Simulation summary

r²SCAN+rVV10 run on AgMgIn2Te4 in No. 42 finished: shear elastic modulus = 11.8 GPa, modulus of elasticity = 31.5 GPa, Poisson's coefficient ν = 0.34, theoretical density = 5.31 g/cm³, incompressibility K = 27.5 GPa, universal elastic anisotropy (AU) = 2.5
DFT-r2SCAN run on RhPdZnAl in No. 99 finished: shear elastic modulus = 73.5 GPa, modulus of elasticity = 195 GPa, Poisson's coefficient ν = 0.32, theoretical density = 9.21 g/cm³, incompressibility K = 185 GPa, universal elastic anisotropy (AU) = 0.85
DFT-r2SCAN run on Ca2AgAu3Sn4 in No. 115 finished: shear elastic modulus = 11.6 GPa, modulus of elasticity = 33.1 GPa, Poisson's coefficient ν = 0.42, theoretical density = 8.61 g/cm³, incompressibility K = 67.3 GPa, universal elastic anisotropy (AU) = 0.57
DFT-r2SCAN run on Ti3Zn in No. 223 finished: shear elastic modulus = 67.8 GPa, modulus of elasticity = 170 GPa, Poisson's coefficient ν = 0.25, theoretical density = 5.43 g/cm³, incompressibility K = 115 GPa, universal elastic anisotropy (AU) = 0.09
r²SCAN+rVV10 run on C6H6AgLiN4 in No. 14 finished: shear elastic modulus = 4.5 GPa, modulus of elasticity = 11.9 GPa, Poisson's coefficient ν = 0.33, theoretical density = 1.87 g/cm³, incompressibility K = 10.5 GPa, universal elastic anisotropy (AU) = 2.6
DFT-r2SCAN run on Sc2HfAs3 in No. 139 finished: shear elastic modulus = 70.7 GPa, modulus of elasticity = 173 GPa, Poisson's coefficient ν = 0.23, theoretical density = 6.78 g/cm³, incompressibility K = 106 GPa, universal elastic anisotropy (AU) = 0.56
r²SCAN+rVV10 run on C13H22SSi2 in No. 2 finished: shear elastic modulus = 4.5 GPa, modulus of elasticity = 11.3 GPa, Poisson's coefficient ν = 0.26, theoretical density = 1.14 g/cm³, incompressibility K = 7.4 GPa, universal elastic anisotropy (AU) = 2.5
r²SCAN+rVV10 run on La4BiAs2Se in No. 10 finished: shear elastic modulus = 39.2 GPa, modulus of elasticity = 98.4 GPa, Poisson's coefficient ν = 0.26, theoretical density = 6.69 g/cm³, incompressibility K = 67.1 GPa, universal elastic anisotropy (AU) = 1.2
r²SCAN+rVV10 run on CaMg2Sb2 in No. 164 finished: shear elastic modulus = 30.2 GPa, modulus of elasticity = 74.0 GPa, Poisson's coefficient ν = 0.22, theoretical density = 3.92 g/cm³, incompressibility K = 44.4 GPa, universal elastic anisotropy (AU) = 0.09; vs experiment: density = 3.95 g/cm³ (Al2CaSi2 type, direct density measurement)
DFT-r2SCAN run on Pb2B5O9Br in No. 34 finished: shear elastic modulus = 43.6 GPa, modulus of elasticity = 109 GPa, Poisson's coefficient ν = 0.25, theoretical density = 5.30 g/cm³, incompressibility K = 71.3 GPa, universal elastic anisotropy (AU) = 1.1
r²SCAN+U+rVV10 run on C4H8K2N4NiO10 in P21/c finished: shear elastic modulus = 14.5 GPa, modulus of elasticity = 37.4 GPa, Poisson's coefficient ν = 0.29, theoretical density = 2.42 g/cm³, incompressibility K = 26.9 GPa, universal elastic anisotropy (AU) = 1.5
DFT-r2SCAN run on SrMgPd4Sb2 in No. 166 finished: shear elastic modulus = 26.0 GPa, modulus of elasticity = 70.1 GPa, Poisson's coefficient ν = 0.35, theoretical density = 7.98 g/cm³, incompressibility K = 71.8 GPa, universal elastic anisotropy (AU) = 0.63
DFT-r2SCAN run on TiMoIr6 in No. 187 finished: shear elastic modulus = 201 GPa, modulus of elasticity = 505 GPa, Poisson's coefficient ν = 0.25, theoretical density = 18.8 g/cm³, incompressibility K = 342 GPa, universal elastic anisotropy (AU) = 0.09
DFT-r2SCAN run on Er2Ni12As7 in No. 174 finished: shear elastic modulus = 52.8 GPa, modulus of elasticity = 143 GPa, Poisson's coefficient ν = 0.35, theoretical density = 9.20 g/cm³, incompressibility K = 162 GPa, universal elastic anisotropy (AU) = 0.06
DFT-r2SCAN run on Zr4RhGa in No. 97 finished: shear elastic modulus = 38.0 GPa, modulus of elasticity = 104 GPa, Poisson's coefficient ν = 0.36, theoretical density = 7.47 g/cm³, incompressibility K = 125 GPa, universal elastic anisotropy (AU) = 0.62
DFT-r2SCAN run on Sc6Al2O in No. 225 finished: shear elastic modulus = 43.6 GPa, modulus of elasticity = 112 GPa, Poisson's coefficient ν = 0.28, theoretical density = 3.28 g/cm³, incompressibility K = 83.9 GPa, universal elastic anisotropy (AU) = 1.3
r²SCAN+rVV10 run on BaYCuTe2Se in No. 63 finished: shear elastic modulus = 29.7 GPa, modulus of elasticity = 73.9 GPa, Poisson's coefficient ν = 0.24, theoretical density = 6.02 g/cm³, incompressibility K = 47.9 GPa, universal elastic anisotropy (AU) = 0.30
DFT-r2SCAN run on Y2TiTaSi2 in No. 115 finished: shear elastic modulus = 59.3 GPa, modulus of elasticity = 149 GPa, Poisson's coefficient ν = 0.26, theoretical density = 6.21 g/cm³, incompressibility K = 102 GPa, universal elastic anisotropy (AU) = 0.75
r²SCAN+U run on Sr2MnRuO6 in No. 87 finished: shear elastic modulus = 77.7 GPa, modulus of elasticity = 200 GPa, Poisson's coefficient ν = 0.29, theoretical density = 5.91 g/cm³, incompressibility K = 154 GPa, universal elastic anisotropy (AU) = 0.37
DFT-r2SCAN run on LaNi2Ir3 in No. 191 finished: shear elastic modulus = 90.6 GPa, modulus of elasticity = 238 GPa, Poisson's coefficient ν = 0.31, theoretical density = 14.2 g/cm³, incompressibility K = 214 GPa, universal elastic anisotropy (AU) = 0.11
r²SCAN+rVV10 run on La6Co2Pd in P-31m finished: shear elastic modulus = 6.3 GPa, modulus of elasticity = 17.1 GPa, Poisson's coefficient ν = 0.35, theoretical density = 6.12 g/cm³, incompressibility K = 18.9 GPa, universal elastic anisotropy (AU) = 3.9
r²SCAN+rVV10 run on SbTeSe in No. 12 finished: shear elastic modulus = 13.4 GPa, modulus of elasticity = 34.2 GPa, Poisson's coefficient ν = 0.28, theoretical density = 5.96 g/cm³, incompressibility K = 25.8 GPa, universal elastic anisotropy (AU) = 3.4
DFT-r2SCAN run on Y2Co2Zn in No. 15 finished: shear elastic modulus = 29.5 GPa, modulus of elasticity = 77.8 GPa, Poisson's coefficient ν = 0.32, theoretical density = 6.44 g/cm³, incompressibility K = 69.4 GPa, universal elastic anisotropy (AU) = 0.59
DFT-r2SCAN run on Al2CS in No. 122 finished: shear elastic modulus = 74.6 GPa, modulus of elasticity = 186 GPa, Poisson's coefficient ν = 0.24, theoretical density = 2.67 g/cm³, incompressibility K = 121 GPa, universal elastic anisotropy (AU) = 0.70
r²SCAN+rVV10 run on Y10Bi3Sb3 in No. 189 finished: shear elastic modulus = 39.6 GPa, modulus of elasticity = 99.6 GPa, Poisson's coefficient ν = 0.26, theoretical density = 6.97 g/cm³, incompressibility K = 67.6 GPa, universal elastic anisotropy (AU) = 0.11
r²SCAN+rVV10 run on BaZnBi2 in No. 139 finished: shear elastic modulus = 23.5 GPa, modulus of elasticity = 58.6 GPa, Poisson's coefficient ν = 0.25, theoretical density = 8.15 g/cm³, incompressibility K = 37.2 GPa, universal elastic anisotropy (AU) = 0.61; vs experiment: density = 7.98 g/cm³ (SrZnBi2 type, single crystal, X-ray density, X-ray diffraction)
DFT-r2SCAN run on Mg4SiS6 in No. 9 finished: shear elastic modulus = 21.1 GPa, modulus of elasticity = 54.0 GPa, Poisson's coefficient ν = 0.28, theoretical density = 2.22 g/cm³, incompressibility K = 40.9 GPa, universal elastic anisotropy (AU) = 0.19
r²SCAN+U run on V2O3 in C2/c finished: shear elastic modulus = 97.6 GPa, modulus of elasticity = 254 GPa, Poisson's coefficient ν = 0.30, theoretical density = 4.91 g/cm³, incompressibility K = 215 GPa, universal elastic anisotropy (AU) = 0.17; vs experiment: V2O3 (R-3c): density = 4.87 g/cm³ (293 K), bulk modulus = 175 GPa (powder, X-ray diffraction under hydrostatic compression); V2O3 (α-Al2O3 type (trigonal), R-3c): shear modulus = 81.2 GPa (single crystal, 298 K, Hill average, ultrasonic pulse), Poisson's ratio = 0.294 (single crystal, 298 K, Hill average, ultrasonic pulse)
DFT-r2SCAN run on Cu2AsSe2S in No. 36 finished: shear elastic modulus = 13.7 GPa, modulus of elasticity = 37.8 GPa, Poisson's coefficient ν = 0.38, theoretical density = 4.92 g/cm³, incompressibility K = 50.1 GPa, universal elastic anisotropy (AU) = 2.5
DFT-r2SCAN run on KInAs2O7 in P-1 finished: shear elastic modulus = 25.2 GPa, modulus of elasticity = 62.0 GPa, Poisson's coefficient ν = 0.23, theoretical density = 4.13 g/cm³, incompressibility K = 37.9 GPa, universal elastic anisotropy (AU) = 0.78
r²SCAN+rVV10 run on La2RhBi4 in No. 115 finished: shear elastic modulus = 20.2 GPa, modulus of elasticity = 54.5 GPa, Poisson's coefficient ν = 0.35, theoretical density = 9.59 g/cm³, incompressibility K = 59.2 GPa, universal elastic anisotropy (AU) = 2.0
DFT-r2SCAN run on LaTa3O9 in Pnma finished: shear elastic modulus = 104 GPa, modulus of elasticity = 263 GPa, Poisson's coefficient ν = 0.27, theoretical density = 8.65 g/cm³, incompressibility K = 186 GPa, universal elastic anisotropy (AU) = 0.53